Simulation summary

LiCa2AlSe4 (I-4) by GGA-PBEsol → lowest zone-center optical phonon frequency (negative if imaginary) 61.14 cm⁻¹, average electronic part of the relative permittivity 4.591, directionally averaged long-wavelength refractive index 2.143, extraordinary minus ordinary refractive index -0.007
NiO2 (No. 225) by MS0 (remark: doubtful: it includes the strain energy of another functional's geometry) → formation energy -0.29 eV atom⁻¹
Fe2La3O3P2 (No. 139), +4.5% [100]/[001] shear strain by GGA-PBEsol → DOS near EF (about ±0.2 eV) 0.382 states/eV per atom, elastic strain energy 5.701 meV/atom, τ_shear 2.783 GPa
MnIrCoPb (F-43m) by r²SCAN → net spin moment 1.32 μB per atom
Ag (Im-3m) by r²SCAN → DOS near EF (about ±0.2 eV) 0.271 states/eV per atom, Fermi-surface average of vF 14.41 10⁵ m/s
InBiSe3 (No. 160) by HSE06+D3 → calculated electronic band gap 1.32 eV [experimental value: InBiSe3 (alloy, R-3m): band gap 0.85 eV (film, optical)]
CdLi2Te2 (No. 11) by GGA-PBEsol → me* 0.34 m_e
BeNaKGeI6 (No. 146) by optB88-vdW → calculated electronic band gap 2.92 eV
C14H8CuP6O2 (P-1), at 3 GPa by r²SCAN+D3(BJ) → DOS near EF (about ±0.4 eV) 0.090 states/eV per atom
ordered Hf0.5Zr0.5Se1.75Te0.25 (No. 6), +0.75% axial strain in the [100] direction by MACE-MPA-0+D3(BJ) (machine-learned potential) → volume 25.1 Å3/atom
VO (No. 166), initialized in the R-3m phase by HSE → calculated electronic band gap 0.00 eV
YGeSi (No. 63) by HSE → DOS near EF (about ±0.2 eV) 0.348 states/eV per atom, shear modulus (VRH average) 54.43 GPa, E_VRH 133.7 GPa, VRH Poisson's ratio 0.228, polycrystalline longitudinal elastic wave velocity vl 5.518 km/s, speed of sound (shear waves, polycrystal) 3.274 km/s